Formula	Symmetry	System	Theory	Remark	Mean atomic volume [A^3/atom]	measured
monoclinic Ga1 N2 Sc1	Cm	-	DFT (LDA)	-	12	-
Zr2TiSSe5	Cm	at 1 GPa	DFT (LDA)	-	22	-
orthorhombic Bi1 Hf2 K1 O6	Pmm2	-	DFT-PBEsol	-	14	-
tetragonal Hf3 O8 Zr1	P-4m2	-	DFT-PBE	-	11	-
tetragonal Mg2 P4 Si1 Zr1	I-4	P = 10 GPa	DFT-PBEsol	-	16	-
monoclinic Ag5 Cu1 Sn2	Pm	-	PET-OMat-S (machine-learned potential)	-	19	-
tetragonal Al2 Bi1 Se4	P4/nnc	-	DFT (LDA)	-	26	-
CdZnS2	P3m1	-	DFT-PBE	-	23	-
tetragonal Bi2 La1 Li1 O7	I-4m2	-	PET-MAD-S 1.6 (machine-learned potential)	-	15	-
trigonal Cd1 S4 Zn3	P3m1	-0.75% (10-10) biaxial strain	Stillinger-Weber (force field)	-	21	-
Cs2Cr2V2O9	P1	-	PBE+U	-	21	-
monoclinic N8 Si3 Zr3	C2	-	PET-OMAD-S+D3(BJ) (machine-learned potential)	-	12	-
ZrTiSiGe	Pmmm	-	PET-OMAD-S (machine-learned potential)	-	16	-
orthorhombic Cl1 I2 P1 Sb2	Pmc2_1	-	PBE+D3(BJ)	-	30	-
trigonal Cd1 Mn3 Te4	P-3m1	ε_[11-20] = +2%, uniaxial	SevenNet-0 (machine-learned potential)	not the ground state	25	-
VRh3	Pm-3m	-	DFT-PBEsol	-	13	volume 13.66 Å³/atom (diffraction)
delafossite InCuO2	R-3m	-	DFT-PBE	-	14	volume 13.60 Å³/atom (diffraction)
rhombohedral Pb1 Si1 Sn2	R3m	ε_[0001] = -1%, uniaxial	DFT-PBEsol	-	32	-
monoclinic La1 O8 Ta2 Y1	C2	+0.75% (001) biaxial strain	DFT-r2SCAN	-	13	-
tetragonal Pd6 Sc1 Ta1	P4/mmm	-	PET-OMat-S (machine-learned potential)	-	16	-
LiNbO3	C2/m	+0.8% uniaxial strain along [100]	MACE-MPA-0 (machine-learned potential)	-	13	unstrained LiNbO3 (R3c): volume 10.62 Å³/atom (293 K, diffraction)
rhombohedral C1 Ge3	R3m	-	rev-vdW-DF2	-	18	-
orthorhombic Co1 Cs1 F6 Pt1	Imma	-	PBE+U	-	18	-
trigonal Ge1 Sn2	P-3m1	-	DFT-PBE	-	32	-
monoclinic Mo1 Pt4 Si6 Zr1	Pm	ε_[001] = +0.75%, uniaxial	DFT-PBEsol	-	15	-
cubic Ca1 Li2	Fd-3m	-	vdW-DF-cx	-	28	volume 28.94 Å³/atom (diffraction)
B1 gallium arsenide	-	-	DFT-PBE	-	20	GaAs (F-43m): volume 22.59 Å³/atom (diffraction)
tetragonal B1 Pd5	I4/mmm	-	PET-OMAD-S (machine-learned potential)	-	14	-
In2Ga4AlSb7	Imm2	-	DFT-PBEsol	-	30	-
hexagonal Co3 Cr3 Ir2	P-6m2	+1.6% (0001) biaxial strain	DFT (LDA)	-	11	-
trigonal Al2 La1 Lu1 O6	P-3m1	-	PET-OMAD-S (machine-learned potential)	doubtful: it relaxed to a cell whose proportions differ from the given one's by over 8%	12	-
cubic double perovskite ScPb2TaO6	-	-	DFT-PBE	-	14	-